First-principles data

## diamond cubic elemental tin
LAK results
remark: without LO-TO splitting
highest-frequency Γ mode without LO–TO splitting: 180 cm⁻¹
measured: Sn (diamond cubic (alpha-Sn), Fd-3m): highest zone-centre phonon 198 cm⁻¹ (film, 300 K, Raman spectroscopy)

## wurtzite SiGe (P6$_3$mc)
MS2 results
G$_{VRH}$: 62.67 GPa
Young's modulus (Voigt–Reuss–Hill average): 152.1 GPa
ΔE (vs. Pmma phase): 30.16 meV per atom